First-principles data

DFT-LDA gives corundum-type chromia a mean atomic volume of 8.9 Å³/atom. When it is measured, the volume is 9.65 Å³/atom (diffraction).

PW91 gives GeSi2 (P3m1, no. 156) (uniaxially strained by +1% along [0001]) a mean atomic volume of 21.6 Å³/atom.

WC predicts that In4NPAs2 (P-42m, no. 111) (remark: doubtful: it includes the strain energy of another functional's geometry) has an enthalpy of formation of -0.03 eV atom⁻¹.

PET-OMat-S (machine-learned potential) gives Y2SSe2 (P-6m2, no. 187) a C44 of 9.86 GPa.

revPBE gives Sc2In2GaN5 (R3m, no. 160) (remark: doubtful: it includes the strain energy of another functional's geometry) an enthalpy of formation of -0.63 eV atom⁻¹.

DFT (PBEsol) predicts that Cu3Au-type MnNi3 has a density of states within about 0.2 eV of the Fermi energy of 1.122 states/eV per atom, a spin polarisation near the Fermi level of 10.21 %, a maximum spin magnetic moment on a single atom of 3.059 μB, a direction-averaged Drude plasma frequency of 5.254 eV and a direction-averaged ρλ of 7.243 10⁻¹⁶ Ω m². Measurements on it find an ordered moment of 3.18 μB (powder, for Mn, ordered, W = 0.905, neutron diffraction).

RPBE gives gamma-Y2Si2O7 (P21/c) (remark: doubtful: it includes the strain energy of another functional's geometry) an enthalpy of formation of -3.09 eV atom⁻¹.

PBE+U gives ErEu4Rh6Al18 (F-43m) (remark: 4f levels left out) a calculated k-mesh bandgap (can be wider than the actual bandgap, values under 0.1 eV given as 0) of 0.00 eV.

DFT (PBE) predicts that ordered Zr0.5Ti0.5H (Pm, no. 6) has an enthalpy of formation of -0.36 eV atom⁻¹.

DFT (PBEsol) predicts that ordered Sc0.5In0.5N (Cm, no. 8) (uniaxially strained by -3.6% along [100]) has a directionally averaged hole effective mass (harmonic mean) of 0.901 m_0, an E_strained − E_unstrained of 13.69 meV/atom and a σ (uniaxial, tension positive) of -10.48 GPa.

PET-OMat-S (machine-learned potential) predicts that Mg4As2S (P3m1, no. 156) (ordered P3m1 structure with 50% unlike-atom pairs) has an E − E(P-6m2 order, 100% unlike pairs) of 76.12 meV/atom.

DFT (PBE) predicts that Nb4CN3 (P3m1, no. 156) (ordered P3m1 structure with 25% unlike-atom pairs) has a density of states within about 0.4 eV of the Fermi energy of 0.417 states/eV per atom.